Calculated properties

formula; space group; system; method; remark; result; observed
rhombohedral Zn₂InSc₃O₈; R3̄m, #166; -; DFT-PBEsol; -; average volume per atom 12.0 Å³/atom; -
tetragonal LiCoTaO₄; P4₃22, #95; -; DFT (r2SCAN); -; net magnetic moment μ 0.00 Bohr magnetons per atom; -
BiPb2TaO6; Fm-3m; -; DFT-PBEsol; -; average volume per atom 15.4 Å³/atom; -
orthorhombic SnSiO₄; P2₁2₁2, #18; -; PBEsol+D3; -; effective mass of electrons 0.27 m0; -
rhombohedral ScInO₃; R3c, #161; -; optB88-vdW; doubtful: it includes the strain energy of another functional's geometry; formation energy from the elements -2.80 eV atom⁻¹; -
hexagonal Ag₂AlSn; P6̄m2, #187; -; DFT-PBEsol; -; formation energy from the elements 0.05 eV atom⁻¹; -
MgZn2S3; Cm; Cm order; MACE-MPA-0 (machine-learned potential); -; energy relative to the Imm2 ordering 3.981 meV/atom; -
Li2HCl; R-3m; +1% uniaxial strain along [1-100]; DFT-PBEsol; -; "length of lattice vector a 3.349 Å; lattice constant c 15.92 Å; mass density 1.633 g/cm^3; mean nearest-neighbor separation 2.282 Å; smallest first-neighbour distance of hydrogen 2.230 Å; maximum first-shell H–neighbour separation r_max 2.284 Å"; -
Cu2InAlO4; P2/m; -; hybrid DFT (HSE06); -; calculated VBM–CBM gap 2.35 eV; -
spinel MgRh₂O₄; -; -2% uniaxial strain along [001]; DFT-PBEsol; -; "mass density 6.335 g/cm^3; mean nearest-neighbor separation 2.013 Å; smallest first-neighbour distance of oxygen 2.003 Å; maximum first-shell O–neighbour separation r_max 2.043 Å; average lateral strain 0.806 %"; -
FeSi-type RuSi; P2₁3, #198; -; DFT-PBE; without LO-TO splitting; ω_max(Γ) 434 1/cm; -
tetragonal Pb₂FeN₂; I4/mmm, #139; -; DFT-PBEsol; not the ground state; "mass density 9.870 g/cm^3; mean nearest-neighbor separation 2.022 Å; length of lattice vector a 3.795 Å; lattice constant c 11.64 Å; average distance from the Fe site to its 2 nearest neighbors 1.809 Å"; -
tetragonal NbP; I4₁md, #109; -; DFT-PBEsol; without LO-TO splitting; ω_max(Γ) 392 1/cm; highest zone-centre phonon 391 cm⁻¹ (single crystal, Raman at room temperature)
trigonal Ga₂PAs; P3m1, #156; -; DFT-PBE; doubtful; "relative permittivity εr (electronic contribution, averaged over directions) 12.19; polarization-averaged long-wavelength refractive index 3.491"; -
orthorhombic FeCoB₂; Pmc2₁, #26; -3.6% biaxial strain in the (001) plane; WC; -; net magnetic moment μ 0.28 Bohr magnetons per atom; -
tetragonal Ti₃Ag₅; P4/mmm, #123; -; DFT-PBE; -; net magnetic moment μ 0.24 Bohr magnetons per atom; -
spinel CdIn2Se4; Fd-3m; -; DFT (LDA); doubtful: the gap is so narrow that the bands may be crossed or inverted; calculated VBM–CBM gap 0.13 eV; CdIn2Se4 (α): band gap 1.51 eV (300 K, indirect, unpolarized, absorption)
NbSe2F; P212121; -; SevenNet-l3i5 (machine-learned potential); -; B0 9 GPa; -
monoclinic KMnP₂S₇; C2, #5; -; PET-OMat-S (machine-learned potential); -; formation energy from the elements -0.53 eV atom⁻¹; -
orthorhombic WTiC; Pna2₁, #33; -; DFT-PBEsol; -; D(E) averaged from about 0.4 eV below to about 0.4 eV above EF 0.450 states/eV per atom; -
orthorhombic BaSrHf₂O₆; Amm2, #38; -; DFT-PBE; -; calculated VBM–CBM gap 3.73 eV; -
L10 NiFe; P4/mmm; +0.8% uniaxial strain along [001]; DFT-PBE; -; "D(E) averaged from about 0.2 eV below to about 0.2 eV above EF 0.641 states/eV per atom; average electron speed at the Fermi level 4.687 10⁵ m/s; spin polarization around the Fermi energy -43.25 %; max. atomic spin moment ms 2.637 Bohr magnetons; strain energy per atom 0.362 meV/atom; σ (uniaxial, tension positive) 1.517 GPa"; unstrained NiFe (alloy, Fm-3m): ordered moment 2.6 μB (for Fe, neutron diffuse scattering)
rhombohedral In₂PSb; R3m, #160; -; PET-MAD-S 1.6 (machine-learned potential); -; average volume per atom 30.1 Å³/atom; -
hexagonal YAgGe; P6̄2m, #189; -1% uniaxial strain along [11-20]; PET-OMat-S (machine-learned potential); -; average volume per atom 20.9 Å³/atom; -
rhombohedral Li₂SbNbO₆; R3̄, #148; -; GW (G0W0@PBE); -; calculated direct band gap 4.986 eV; -
orthorhombic ZrSi₂O₆; C222, #21; -2.4% biaxial strain in the (001) plane; DFT-PBEsol; -; calculated VBM–CBM gap 5.01 eV; -
cubic Li₂PdAl; F4̄3m, #216; -; DFT (LDA); -; calculated VBM–CBM gap 0.00 eV; -
orthorhombic ZnGeN₂; Pmc2₁, #26; -; DFT-PBEsol; -; average volume per atom 11.4 Å³/atom; ZnGeN2 (Pna21): volume 11.40 Å³/atom (diffraction)
alpha-MgPd3; I4/mmm; -; SevenNet-l3i5 (machine-learned potential); -; average volume per atom 15.7 Å³/atom; -
fcc Ni; -; +1.5% biaxial strain in the (001) plane; DFT (r2SCAN); -; net magnetic moment μ 0.72 Bohr magnetons per atom; unstrained Ni (fcc, Fm-3m): saturation moment per atom 0.604 μB (0 K)
trigonal Ge₂SbAsS₅; P3m1, #156; -; rev-vdW-DF2; -; formation energy from the elements -0.31 eV atom⁻¹; -
Li2PtC2; P-3m1; +1% uniaxial strain along [11-20], other dimensions held; DFT (r2SCAN); -; "mean nearest-neighbor separation 1.808 Å; smallest first-neighbour distance of carbon 1.262 Å; maximum first-shell C–neighbour separation r_max 1.262 Å"; -